First-principles data

At the HSE06 level, AlAu3Mg4 (R-3m) shows a calculated VBM–CBM gap of 0.0 eV.
According to LDA, Cd4NiIrBa2 (Amm2) has a calculated VBM–CBM gap of 0.0 eV.
At the HSE06 level, Ni3TiSiGe (P-6m2) shows a calculated VBM–CBM gap of 0.0 eV.
At the HSE06@PBE level, NaBaZrNbO6 (F-43m) shows a calculated VBM–CBM gap of 4.3 eV.
At the B3PW91 level, MgBi2O6 (P42/mnm) shows a calculated VBM–CBM gap of 1.3 eV. When it is measured, the band gap is 1.66 eV (trirutile, powder, UV-Vis diffuse reflectance).
At the GW (G₀W₀@PBEsol) level, C2A (Immm) shows a calculated VBM–CBM gap of 4.3 eV.
According to PBEsol+D3(BJ), ordered Cd0.75Zn0.25Se0.625Te0.375 (P3m1) (remark: doubtful: the gap is so narrow that the bands may be crossed or inverted) has a calculated VBM–CBM gap of 0.1 eV.
At the HSE06+D3 level, H8TiN2F6 (P-3m1) (1 GPa) shows a calculated VBM–CBM gap of 7.2 eV.
According to r2SCAN, SnHg5Se5Te (Pmm2) (cell parameters taken from Hg5ZnSe5Te) has a calculated VBM–CBM gap of 0.0 eV.
At the r2SCAN+rVV10 level, Nb3ZrSe8 (R-3m) ((0001) biaxial strain, ε = +2.4%) shows a calculated VBM–CBM gap of 0.0 eV.
At the HSE06 level, Pb3SiO5 (I4/mcm) (cell parameters taken from Ba3SiO5) shows a calculated VBM–CBM gap of 2.7 eV.
At the r2SCAN level, CoAg2Al2 (R3m) (spins ferromagnetic) shows a calculated VBM–CBM gap of 0.0 eV.
According to r2SCAN, PdCoSrO6 (P-31m) ([0001] axis strained uniaxially by +1%) has a calculated VBM–CBM gap of 0.0 eV.
According to HSE12s, SnSe (P63/mmc) has a calculated VBM–CBM gap of 0.0 eV. When SnSe (orthorhombic (GeS-type, Pnma)) is measured, the band gap is 0.99 eV (single crystal, 20 K, x-polarised optical absorption).
At the HSE06 level, TaMnSe3 (P21/m) (1 GPa) shows a calculated VBM–CBM gap of 0.0 eV.
At the PBEsol level, In4Al3As4P3 (R3m) (at 1.5 GPa) shows a calculated VBM–CBM gap of 0.5 eV.
At the HSE06 level, Hg6PbZnTe8 (Pm) (remark: doubtful) shows a calculated VBM–CBM gap of 0.2 eV.
At the HSE06 level, SnZrCu4O6 (Cm) shows a calculated VBM–CBM gap of 1.0 eV.
At the BEEF-vdW level, InCu3O6 (Cmmm) shows a calculated VBM–CBM gap of 0.0 eV.
At the LDA level, AuNaS (Cmcm) (on the lattice of AuCuS) shows a calculated VBM–CBM gap of 1.1 eV.
According to HSE06, LuY7C3N (R3m) (1.5 GPa) has a calculated VBM–CBM gap of 0.0 eV.
At the PBEsol+D3 level, MgH12TeO9 (R3) shows a calculated VBM–CBM gap of 4.2 eV.
At the r2SCAN level, CoRu7 (Fm-3m) ((001) biaxial strain, ε = -1.6%) shows a calculated VBM–CBM gap of 0.0 eV.
According to LDA, C8H6F4 (P-1) has a calculated VBM–CBM gap of 3.5 eV.